Within B3LYP, rhombohedral ordered Cd<sub>0.4</sub>Zn<sub>0.6</sub>S<sub>0.6</sub>Se<sub>0.4</sub> (space group R3m) is found to have a calculated smallest valence-to-conduction band gap at the same k-point of 2.159 eV. A sheet of ordered Hf<sub>0.4</sub>Zr<sub>0.2</sub>Ti<sub>0.4</sub>S<sub>2</sub> (+1% uniaxial strain in its plane, at right angles to a shortest lattice vector) was studied in PBEsol, where its calculated smallest valence-to-conduction band gap at the same k-point equals 0.904 eV. cubic Hf1 Pt1 Si1 (space group F-43m) (+1% biaxial strain in the (110) plane) was studied in PBE0@PBE, where its calculated smallest valence-to-conduction band gap at the same k-point equals 3.171 eV. Within TPSS, trigonal Al2 As1 In1 P2 (space group P3m1) is found to have a calculated smallest valence-to-conduction band gap at the same k-point of 1.750 eV. hexagonal S1 Se1 W1 (space group P-6m2) (-1.2% biaxial strain in the (0001) plane) was studied in PBE+D3(BJ), where its calculated smallest valence-to-conduction band gap at the same k-point equals 1.697 eV. Measurements on S1 Se1 W1 (alloy, P63/mmc) find an optical gap of 1.77 eV (1 layer, micro-photoluminescence peak). Within r2SCAN, monoclinic Mg4 O8 Sn1 Zr1 (space group P2/m) (+1.5% biaxial strain in the (001) plane) is found to have a calculated smallest valence-to-conduction band gap at the same k-point of 4.142 eV. Within PBEsol, 19H-SiC is found to have a calculated smallest valence-to-conduction band gap at the same k-point of 2.981 eV. In experiments on SiC (3C, F-43m), the smallest direct gap is 5.8 eV (X5v-X1c critical point transition, assigned with band calculation, reflectivity). 2H-CuGaO<sub>2</sub> (space group P6<sub>3</sub>/mmc) was studied in HSE06+D3(BJ), where its calculated smallest valence-to-conduction band gap at the same k-point equals 3.525 eV. In experiments on CuGaO2 (Pna21), the band gap is 1.47 eV (powder, diffuse reflectance absorption edge). monoclinic B5 Ga1 N4 P2 (space group Cm) was studied in HSE06@PBE, where its calculated smallest valence-to-conduction band gap at the same k-point equals 2.403 eV. Within GW (G0W0 from PBEsol), trigonal Mg1 S2 Se1 Zn2 (space group P3m1) (+1.5% biaxial strain in the (0001) plane) is found to have a calculated smallest valence-to-conduction band gap at the same k-point of 2.516 eV. Within B3LYP+D3(BJ), tetragonal Na1 Nb1 O2 S1 (space group P4/mmm) (at 20 GPa) is found to have a calculated smallest valence-to-conduction band gap at the same k-point of 2.118 eV. Within LDA, trigonal As1 Ga3 P2 (space group P3m1) (+2.25% uniaxial strain along [0001]) is found to have a calculated smallest valence-to-conduction band gap at the same k-point of 1.048 eV. tetragonal SrZrO3 (space group I4/mcm) was studied in PBE0@PBE, where its calculated smallest valence-to-conduction band gap at the same k-point equals 6.425 eV. Within LDA, rutile (TiO<sub>2</sub>) is found to have a calculated smallest valence-to-conduction band gap at the same k-point of 1.801 eV. Measurements on it find a smallest direct gap of 3.2 eV (rutile). Within PBE, Ga3P2Sb (space group I-4m2) (-1.5% biaxial strain in the (110) plane) is found to have a calculated smallest valence-to-conduction band gap at the same k-point of 0.294 eV. In experiments on Ga3P2Sb (alloy, F-43m), the band gap is 1.7 eV (film, spectroscopic ellipsometry). anatase HfO2 (space group I41/amd) was studied in HSE06@PBE, where its calculated smallest valence-to-conduction band gap at the same k-point equals 6.624 eV. When HfO2 (monoclinic, P21/c) is measured, the smallest direct gap is 5.61 eV (powder, 300 K, diffuse reflectance). Within PBE0, antifluorite Rb2Te (space group Fm-3m) is found to have a calculated smallest valence-to-conduction band gap at the same k-point of 3.651 eV. Within GW (G0W0 from PBE), LiNbO3-type MgSiO<sub>3</sub> is found to have a calculated smallest valence-to-conduction band gap at the same k-point of 8.294 eV. As measured, MgSiO3 (enstatite, Pbca) has a band gap of 8.8 eV (300 K, normal-incidence specular reflectance). trigonal ordered Mg<sub>0.5</sub>Cd<sub>0.5</sub>Te (space group P3m1) (at 8 GPa) was studied in HSE06@PBE, where its calculated smallest valence-to-conduction band gap at the same k-point equals 2.652 eV. Within PBE, 4H-ZnS (space group P6<sub>3</sub>mc) (-0.8% biaxial strain in the (0001) plane) is found to have a calculated smallest valence-to-conduction band gap at the same k-point of 2.271 eV. When unstrained ZnS (4H, P63mc) is measured, the band gap is 3.85 eV. Within HSE06@PBE, trigonal ordered ZnS<sub>0.25</sub>Se<sub>0.25</sub>Te<sub>0.5</sub> (space group P3m1) is found to have a calculated smallest valence-to-conduction band gap at the same k-point of 1.146 eV. rock-salt ZnO (space group Fm-3m) was studied in GW (G0W0 from PBE), where its calculated smallest valence-to-conduction band gap at the same k-point equals 3.429 eV. Measurements on ZnO (hexagonal, P63mc) find a band gap of 3.3 eV. Within PBE, orthorhombic Ga2 Ge1 Mg1 N4 (space group Pmm2) (+2% biaxial strain in the (001) plane) is found to have a calculated smallest valence-to-conduction band gap at the same k-point of 1.067 eV. rhombohedral S3 Sn1 Sr1 (space group R3m) (at 3 GPa) was studied in SCAN, where its calculated smallest valence-to-conduction band gap at the same k-point equals 0.789 eV.